Simulation summary

SrGeSO6 in P312, No. 149; BEEF-vdW; atomic volume 12.2 Å³/atom
In2Ga3As2Sb3 in R3m, No. 160; r2SCAN meta-GGA; atomic volume 28.8 Å³/atom
Co4NiAu in P4/mmm, No. 123; r2SCAN meta-GGA; v_t (polycrystal) 2.603 km s⁻¹; Θ_D (elastic) 378.7 K
dimolybdenum nitride in P-31m, No. 162; DFT (PBEsol); density ρ 9.523 g/cc; mean nearest-neighbour (NN) spacing 2.059 Å; lattice constant a 5.104 Å; lattice constant c 4.774 Å; average distance from the Mo site to its 3 nearest neighbors 2.077 Å; vs lab value: Mo2N (cubic, Fm-3m): density 9.46 g/cm³ (298 K)
SrZnSi in P6_3/mmc, No. 194; DFT (PBEsol); atomic volume 23.1 Å³/atom
Tl2H2I3Br in Fmm2; HSE06 hybrid DFT; calculated E_g (direct) 2.910 eV
Na2LaTlI6 in R3, No. 146, pressure: 3 GPa; r2SCAN meta-GGA; atomic volume 37.3 Å³/atom
W3Mo3Rh2 in P-4m2, No. 115; r2SCAN meta-GGA (remark: doubtful); density of states within about 0.2 eV of the Fermi energy 1.042 states/eV per atom
Ba3Sr3As2PBr3 in Cm, No. 8, (010) plane strained biaxially by +2.4%; DFT (PBEsol); atomic volume 35.2 Å³/atom
TiPb2O6 in P-31m, No. 162; r2SCANh; calculated E_g (direct) 2.214 eV
TeSO4 in Ima2, No. 46; MACE-MPA-0 (machine-learned potential); ΔH_f -1.23 eV atom⁻¹
strontium peroxide in Pna2_1, No. 33, using the CaO2 cell parameters; HSE06 hybrid DFT; mean nearest-neighbour (NN) spacing 1.738 Å; average distance from the Sr site to its 8 nearest neighbors 2.431 Å
TiPtNiZn in I-4m2, No. 119; HISS+SOC; calculated energy band gap 0.00 eV
r-boron nitride, -1% uniaxial deformation along [11-20]; GFN1-xTB (tight binding); atomic volume 9.2 Å³/atom; vs lab value: unstrained BN (F-43m): volume 5.91 Å³/atom (diffraction)
La2PdCuGe2 in P-6m2, No. 187; DFT-LDA (remark: doubtful: it includes the strain energy of another functional's geometry); ΔH_f -0.77 eV atom⁻¹
Ga4P2AsSb in I-42m, No. 121; DFT (PBEsol); v_t (polycrystal) 2.970 km s⁻¹; Θ_D (elastic) 346.8 K
Hf3Co2Cu in P4/mmm, No. 123; r2SCAN meta-GGA; ΔH_f -0.21 eV atom⁻¹
CsNaZn2P2 in P4mm, No. 99; HSE06 hybrid DFT; ΔH_f -0.45 eV atom⁻¹
Mg5SeTe4 in I-4m2, No. 119, (001) plane strained biaxially by -2%; r2SCAN meta-GGA; static dielectric constant ε_0 7.2
ZrTi7N4 in Imm2; DFT (PBEsol); density of states within about 0.4 eV of the Fermi energy 0.517 states/eV per atom; modulus of rigidity (Hill average) 120.2 GPa; Hill Young's modulus E_H 303.5 GPa; Γ-point frequency of the computational cell's topmost phonon branch 642.6 1/cm; E_mix (ref. Zr2N and Ti2N, both P42/mnm) 29.56 meV per atom; Voigt-Reuss-Hill Poisson ratio ν_VRH 0.262
SrAu2GaSn in Imm2; PET-MAD-S 1.6 (machine-learned potential) (remark: without LO-TO splitting); top zone-centre optical mode 204 1/cm
HZnOF in Pnma, No. 62, +1.5% shear deformation between [100] and [010]; MN12-SX; calculated energy band gap 4.58 eV; vs lab value: unstrained HZnOF (Pna21): optical gap 3.25 eV (298 K, indirect transition assumed in Tauc analysis, UV-Vis Tauc plot)
Pb2Cd2SeSTe2 in Pm; N12; ΔH_f -0.31 eV atom⁻¹
Y3Ru2In in P4/mmm; HSE06 hybrid DFT; atomic volume 21.8 Å³/atom